Task: estimate the r²SCAN result for vanadium-site Ti (10-fold site) in orthorhombic VNi in No. 62 (1 in every 16 substituted).
Answer: substitutional energy -0.60 eV

Task: estimate the LDA result for a neutral vacant Ti site in a sheet of HfTiSSe$_{3}$ (36-atom supercell).
Answer: computed widest gap in the density of states around E$_{F}$ 0.477 eV and computed electronic gap between occupied and empty levels 0.477 eV

Q: What does r2SCAN+rVV10 give for a monoclinic MnAuO$_{3}$(100) slab in No. 11 (8.9 Å slab) (remark: not the ground state)?
A: The E$_{vac}$ − E$_{F}$ is 6.82 eV.

Task: estimate the SevenNet-0 (machine-learned potential) result for trigonal MgIn$_{6}$Sn$_{2}$ in No. 164 (remark: doubtful: it relaxed to a cell whose proportions differ from the given one's by over 8%).
Answer: atomic volume 26.9 Å³/atom

In the lab, bulk RuAl2 (Fddd) shows a band gap of 0.3 eV (polycrystal, 95% dense, Arrhenius fit of resistivity above 500 K).
Task: estimate the r2SCAN+rVV10 result for a C54 RuAl$_{2}$(010) slab (12.0 Å slab).
Answer: computed E$_{g}$ 0.00 eV

Q: What does vdW-DF-C09 give for a cubic CaYAuAg(110) slab in No. 216 (5.0 Å slab)?
A: The E$_{vac}$ − E$_{F}$ is 2.32 eV.

Q: What does HSE give for neutral interstitial In in monoclinic In$_{2}$Ga$_{6}$N$_{7}$Sb in No. 6 (32-atom supercell)?
A: The N(E) within ~0.4 eV of E$_{F}$ is 0.076 states/eV per atom.

Task: estimate the MACE-MPA-0 (machine-learned potential) result for triclinic LiCdInTeSe$_{2}$ in No. 1.
Answer: transverse elastic wave velocity in the polycrystal 1.690 km/s and Θ$_{D}$ (elastic) 180.9 K

Task: estimate the HSE result for a neutral As-on-Ag antisite in CaAgAsO4 in Cmcm (28-atom cell).
Answer: computed widest gap in the density of states around E$_{F}$ 1.976 eV, computed electronic gap between occupied and empty levels 1.976 eV, net spin magnetic moment per cell 2 Bohr magnetons and maximum atom-resolved spin moment 0.702 Bohr magnetons

Task: estimate the r2SCAN+rVV10 result for Ge substituting for S in GaS in R-3m (1 in 14).
Answer: a-axis lattice constant 3.639 Å, length of lattice vector c 22.76 Å, mean dopant–neighbour distance over the 3 closest atoms 2.359 Å and lattice volume change on a per-atom basis 0.640 %

Task: estimate the r²SCAN result for a neutral vacant O site (3-fold site) in monoclinic Sr$_{2}$FeAs$_{2}$O$_{6}$ in No. 12 (33-atom supercell).
Answer: net spin magnetic moment per cell 12 Bohr magnetons and maximum atom-resolved spin moment 3.500 Bohr magnetons

Q: What does r²SCAN give for a neutral P-on-Ru antisite in YbRu2P2 in I4/mmm (25-atom cell) (remark: doubtful)?
A: The N(E) within ~0.4 eV of E$_{F}$ is 1.692 states/eV per atom.

Q: What does r²SCAN give for an orthorhombic Sc$_{3}$RhGaAl$_{2}$Sn$_{2}$(010) slab in No. 38 (12.0 Å slab)?
A: The surface energy γ is 1.08 J/m².

Q: What does HSE give for a neutral Ga-on-Y antisite defect in trigonal Mg$_{3}$Y$_{3}$CuZnGa in No. 143 (27-atom supercell)?
A: The N(E) within ~0.4 eV of E$_{F}$ is 0.529 states/eV per atom.

Task: estimate the OFR2 result for La-site Hf in orthorhombic LaLuO$_{3}$ in No. 62 (1 in every 8 substituted) (remark: doubtful: it includes the strain energy of another functional's geometry).
Answer: substitutional energy 2.99 eV

Q: What does PET-MAD-S 1.6 (machine-learned potential) give for a neutral Al-on-Cu antisite defect in monoclinic Ti$_{3}$CuAl$_{2}$ in No. 10 (relative to the pure elements, supercell of 24 atoms)?
A: The formation energy E$_{f}$ is -0.83 eV.